Computed values

When Sn2GeSeTe2 in P3m1, no. 156 (-2% isotropic strain within the (0001) plane) is calculated with r2SCAN, the a-axis lattice constant is 4.212 Å, the unit-cell edge length c is 22.89 Å, the volumetric mass density is 6.083 g/cm^3, the mean nearest-neighbour distance is 2.877 Å, the distance from germanium to the closest atom in its first coordination shell is 2.830 Å and the maximum distance from Ge to its first-shell neighbors is 3.240 Å. We ran MACE-MPA-0 (machine-learned potential) on sphalerite zinc telluride and found that its V/N is 29.9 Å³ per atom. Measurements on it find a volume of 28.22 Å³/atom (diffraction). We ran AM05 on W2Mn3Au in P63/mmc, no. 194 and found that its net magnetic moment μ is 0.23 μB per atom. We ran r2SCAN on Sr2NiSeO6 in I4/m, no. 87 (remark: not the ground state) and found that its net magnetic moment μ is 0.20 μB per atom. We ran WC on Y3PdNiCuAl3 in P-6, no. 174 and found that its DOS near E_F (about ±0.2 eV) is 0.751 states/eV per atom. When CoPd5 in R32, no. 155 (-2% isotropic strain within the (0001) plane) is calculated with PBEsol, the DOS near E_F (about ±0.2 eV) is 1.251 states/eV per atom, the spin polarization near E_F is -62.37 %, the largest on-site spin moment is 2.236 μB, the strain-induced change in total energy is 13.48 meV/atom and the mean biaxial stress (tension positive) is -8.209 GPa. We ran r2SCAN on Ta6NiPt in Pm-3, no. 200 and found that its ΔE_f is -0.27 eV per atom. When Ni2Se3 in Cmcm is calculated with vdW-DF-cx (remark: doubtful: it includes the strain energy of another functional's geometry), the ΔE_f is -0.05 eV per atom. When MoW6 in C2/m, no. 12 is calculated with r2SCAN, the a-axis lattice constant is 18.22 Å, the length of lattice vector b is 4.481 Å, the unit-cell edge length c is 2.747 Å, the volumetric mass density is 17.85 g/cm^3, the mean nearest-neighbour distance is 2.744 Å and the conventional unit cell angle β is 95.80 °. When KAlSnPbO6 in R3, no. 146 is calculated with mBEEF, the ΔE_f is -1.85 eV per atom. We ran PET-OMAD-S (machine-learned potential) on Hg3SnSe2Te2 in P4/mmm, no. 123 (remark: without LO-TO splitting) and found that its highest phonon wavenumber at q = 0 (without LO–TO splitting) is 147 cm⁻¹. We ran LDA on CrFe5Al2 in I4/mmm (-1.2% uniaxial strain along [001]) and found that its net magnetic moment μ is 0.45 μB per atom. We ran PET-OMat-S (machine-learned potential) on LiAgAl2Sn2Se8 in Imm2, no. 44 and found that its V/N is 24.3 Å³ per atom. We ran WC on Ta4Re in I4/m, no. 87 and found that its theoretical VBM–CBM gap is 0.00 eV. We ran r2SCANh on ordered Tl2CTe2.5Se0.5 in C2, no. 5 and found that its theoretical VBM–CBM gap is 1.24 eV. When Mn5Si3 in P63/mcm, no. 193 (-1% isotropic strain within the (0001) plane) is calculated with PBEsol, the strain-induced change in total energy is 3.943 meV/atom and the mean biaxial stress (tension positive) is -5.391 GPa.